DFT results

With DFT (PBEsol), we obtain for W<sub>3</sub>Mo<sub>5</sub> (C2/m) a volume of 15 Å³/atom. Calculations on zinc blende indium phosphide (F-43m) (+1% isotropic strain within the (001) plane) with HSE06 hybrid DFT yield a calculated band gap of 0.9 eV. Experimentally, unstrained InP (F-43m) has a band gap of 1.34 eV (298 K). With LAK, we obtain for Hf3TiO8 (I-42m) a hole mass (harmonic mean over directions) of 1.710 m_e. With WC, we obtain for TiVO<sub>4</sub> (P-42<sub>1</sub>m) (-1% [001] uniaxial strain) a magnetic moment of 0.2 μB/atom. Calculations on zinc blende aluminum phosphide (+2% isotropic strain within the (111) plane) with vdW-DF2 yield a calculated smallest direct gap of 2.644 eV. When unstrained AlP (F-43m) is measured, the smallest direct gap is 3.6 eV (298 K). With DFT (PBEsol), we obtain for Ga<sub>4</sub>NPAs<sub>2</sub> (C2) a volume of 19 Å³/atom. With DFT (PBE), we obtain for RuCo2NiSi8 (Cmmm) (+1% biaxial strain in the (001) plane) a density of states within about 0.4 eV of the Fermi level of 0.345 states/eV per atom. Calculations on LaTiO<sub>2</sub>Se (P4/mmm) with MACE-MPA-0 (machine-learned potential) yield a bulk modulus of 136 GPa. With PET-OMat-S (machine-learned potential), we obtain for IrRh<sub>2</sub>Co<sub>3</sub> (Cm) a formation energy of 0.0 eV/atom. With DFT-LDA, we obtain for Ge<sub>4</sub>SSe<sub>3</sub> (Pm) ((001) plane strained biaxially by -2.4%, remaining dimensions unchanged) a calculated smallest direct gap of 0.566 eV. With EAM (force field), we obtain for WAl<sub>2</sub> (Fm-3m) a volume of 22 Å³/atom. With r2SCAN meta-GGA, we obtain for BaSrRu<sub>2</sub>O<sub>6</sub> (Fm-3m) a density of states within about 0.2 eV of the Fermi level of 0.266 states/eV per atom, a spin polarisation near the Fermi level of -57.62 % and a largest spin moment on one atom of 1.433 μB. Calculations on GaAlB<sub>3</sub>N<sub>5</sub> (R3m) (+1.5% isotropic strain within the (11-20) plane) with DFT (PBEsol) yield a volume of 8 Å³/atom. Calculations on rock salt potassium bromide with GLLB-SC yield a hole mass (harmonic mean over directions) of 1.731 m_e. With DFT (PBE), we obtain for tantalum arsenide (TaAs) (I4<sub>1</sub>md) a volume of 18 Å³/atom. With PET-OMAD-S (machine-learned potential), we obtain for gamma-TiCu (P4/nmm) (+2.25% biaxial strain in the (001) plane) a volume of 14 Å³/atom. Experiment gives unstrained TiCu (P4/nmm) a volume of 14.22 Å³/atom (diffraction).